Computed values

Task: estimate the GGA-PBEsol result for a (110)-oriented surface of CHf2N [P4/mmm] (4.5 Å film).
Answer: vacuum work function 2.6 eV

Q: What does r2SCAN+D3(BJ) give for an ultrathin sheet of 3R-indium zinc sulfide (1 layer) (remark: doubtful)?
A: The vacuum work function is 4.0 eV.

Q: What does GGA-PBE give for ordered PbSe0.5S0.5 [P4/mmm]?
A: The ω_max(Γ) of the simulation cell is 94.71 cm⁻¹.

Q: What does PBE+D3(BJ) give for an ultrathin sheet of ordered GaTe0.5Se0.5 [P63mc] (3 layers)?
A: The calculated minimum direct band gap is 0.672 eV.
As measured, GaTe0.5Se0.5 (alloy, monoclinic, C2/m) has a band gap of 1.8 eV (nanostructure, photoluminescence).

Q: What does r²SCAN give for a (11-20)-oriented surface of AuNiPdSn [P3m1] (4.0 Å film) (remark: doubtful)?
A: The average DOS within approximately ±0.2 eV of the Fermi level is 0.620 states/eV per atom.

Task: estimate the PBE+D3(BJ) result for Si at the As position (Si(As)) in AsIn3N2 [P63mc] (25% Si).
Answer: calculated HOMO-LUMO energy gap ΔEHL 0.000 eV

Task: estimate the SCAN result for a (100)-oriented surface of ordered Ge0.5Si0.5O2 [P-421m] (8.6 Å film).
Answer: calculated bandgap energy 3.6 eV

Q: What does GGA-PBEsol give for the (001) surface of rock-salt TiN [Fm-3m] (8.4 Å film)?
A: The vacuum work function is 2.8 eV.
Experimentally, TiN (Fm-3m) has a work function of 4.7 eV.

Q: What does EAM (force field) give for the (10-10) surface of C14 ZrAl2 [P63/mmc] (9.2 Å film)?
A: The specific surface energy is 1.2 J/m².

Task: estimate the GGA-PBE result for S at the As position (S(As)) in palladium diarsenide [Pa-3] (12.5% S).
Answer: average DOS within approximately ±0.4 eV of the Fermi level 0.326 states/eV per atom

Q: What does HSEsol give for a (110)-oriented surface of ordered Sc0.5Al0.5N [P4/mmm] (8.6 Å film)?
A: The E_vac − E_CBM is 1.8 eV.

Task: estimate the PBEsol+D3(BJ) result for ordered Ba0.5Sr1.5S3 [Imm2].
Answer: directional harmonic mean hole mass ⟨1/mh*⟩⁻¹ 1.011 m_0, ω_max(Γ) of the simulation cell 466.1 cm⁻¹ and ΔH_mix relative to Ba2S3 (I41md) and Sr2S3 (I41md) 17.07 meV/atom

Task: estimate the GGA-PBE result for the (100) surface of CaBeTiPb2 [P4/nmm] (4.5 Å film).
Answer: magnetic moment 0.3 Bohr magnetons per atom

Q: What does r²SCAN give for an ultrathin sheet of ordered W0.5Mo0.5Se2 [C2/m] (1 layer) (remark: doubtful: it includes the strain energy of another functional's geometry)?
A: The formation energy is -0.7 eV per atom.

Task: estimate the GGA-PBEsol result for the (11-20) surface of GeSi4C [P3m1] (3.6 Å film).
Answer: avg. NN distance rNN 2.055 Å, distance between the top and bottom atomic planes of the slab 2.621 Å and shortest nearest-neighbor distance 1.815 Å

Task: estimate the GGA-PBE result for Co3Fe2 [I4/mmm].
Answer: volume 11 Å3/atom